1. Ba$_2$ZrS$_4$ in I4/mmm: r²SCAN-L heat of formation -2.16 eV atom⁻¹
2. L12 Pd$_3$Sn in Pm-3m: r²SCAN, corrected for spin-orbit coupling heat of formation -0.49 eV atom⁻¹
3. tetragonal BiOI: RPBE (remark: it relaxed far from the starting structure) heat of formation -0.85 eV atom⁻¹
4. AgPd(IO$_3$)$_3$ in P-1: B3LYP (remark: it relaxed far from the starting structure) heat of formation -0.22 eV atom⁻¹
5. Heusler Pd$_2$TiSn: r2SCAN heat of formation -0.60 eV atom⁻¹
6. IrAs$_3$ in Im-3: LDA heat of formation -0.44 eV atom⁻¹
7. CrCl$_2$ in Pnnm: rev-vdW-DF2 heat of formation -1.08 eV atom⁻¹ [experimental value: formation enthalpy -395.4 kJ/mol (orthorhombic, 298 K)]
8. Cr$_{23}$C$_6$ in Fm-3m: B3LYP heat of formation 0.20 eV atom⁻¹ [experimental value: formation enthalpy -328.4 kJ/mol (cubic, 298 K)]
9. W$_5$B$_{21}$ in P6$_3$/m: r²SCAN0 heat of formation -0.23 eV atom⁻¹
10. Na$_2$Ti$_6$O$_{13}$ in C2/m: HSE06 heat of formation -3.04 eV atom⁻¹ [experimental value: formation enthalpy -6320 kJ/mol (powder, 298.15 K, hydrofluoric acid solution calorimetry)]
11. olivine Mg$_2$SiO$_4$: r2SCAN heat of formation -3.09 eV atom⁻¹ [experimental value: formation enthalpy -512.9 kcal/mol (forsterite, 298 K)]
12. B2 CsAu: LAK heat of formation -0.71 eV atom⁻¹
13. Ti$_2$CS in P6$_3$/mmc: LDA heat of formation -1.44 eV atom⁻¹
14. C15 PrPt$_2$: revTPSS heat of formation -0.99 eV atom⁻¹
15. Ag$_8$SiS$_6$ in Pna2$_1$: revPBE (remark: it relaxed far from the starting structure) heat of formation -0.18 eV atom⁻¹
16. CsLu7S11 in Cmce: LAK heat of formation -2.28 eV atom⁻¹